Simulation summary

compound  symmetry  case  functional  remark  result  lab value
ordered Sn0.0625Ge0.75Si0.1875  #156  -3% biaxial strain parallel to (0001)  GFN1-xTB (tight binding)  -  theoretical E_gap 0.0 eV  -
AlGaTe3  #9  -2% biaxial strain parallel to (100)  DFT (r2SCAN)  -  lowest ω_opt(Γ) (< 0 if imaginary) 38.14 cm-1  -
Y2AuCu  #38  -  PET-MAD-S 1.6 (machine-learned potential)  without LO-TO splitting  top zone-centre optical mode 161 cm-1  -
Ti3Se2S4  C2/m  -  r2SCAN+D3(BJ)  -  mean density of states in a window of roughly ±0.2 eV centred on EF 0.109 states/eV per atom  -
BeHg3S4  P-43m  -  r2SCAN+SOC  -  electron effective mass 0.12 m₀  -
CsCl-type PdIn  -  under uniaxial strain of +0.75% in the [111] direction  SOGGA  without LO-TO splitting  top zone-centre optical mode 154 cm-1  -
ordered Sc3Bi2Se0.5S0.5  #12  -  DFT (r2SCAN)  -  atomic volume 24 Å³ per atom  -
Ti5In  #123  -  DFT (r2SCAN)  -  mean density of states in a window of roughly ±0.2 eV centred on EF 1.140 states/eV per atom; ħω_p (directional average) 3.089 eV; free-carrier plasma energy in the ab plane 3.691 eV; c-axis unscreened plasma energy 1.180 eV; direction-averaged ρλ 14.47 10⁻¹⁶ Ω m²; (ρλ)_ab 10.14 10⁻¹⁶ Ω m²  -
wolframite-type GaTaO4  P2/c  -  hybrid DFT (HSE06)  -  theoretical E_gap 5.1 eV  band gap = 4.61 eV (powder, diffuse reflectance)
SrGa2O4  P21/m  -  DFT-PBEsol  -  atomic volume 12 Å³ per atom  SrGa2O4 (P21/c): volume = 14.42 Å³/atom (diffraction)
GaBr2I  #194  -  DFT (r2SCAN)  without LO-TO splitting  top zone-centre optical mode 198 cm-1  -
In6NP2As3  P3m1  -2% biaxial strain in the (0001) plane  GFN1-xTB (tight binding)  -  E_strained − E_unstrained 6.077 meV per atom; average in-plane normal stress (+ tensile, − compressive) -1.878 GPa  -
TiNbGa6  #123  -  hybrid DFT (HSE06)  -  theoretical E_gap 0.0 eV  -
Al5Bi2AsSe3  Pmm2  -  MS1  -  formation energy per atom -0.5 eV/atom  -
BaGaAlSe4  #125  -1.5% biaxial strain parallel to (001)  MACE-MPA-0 (machine-learned potential)  -  atomic volume 29 Å³ per atom  -
Zn2SiO4  #122  at a pressure of 6 GPa  DFT-PBEsol  -  atomic volume 11 Å³ per atom  Zn2SiO4 (R-3) at ambient pressure: volume = 12.46 Å³/atom (diffraction)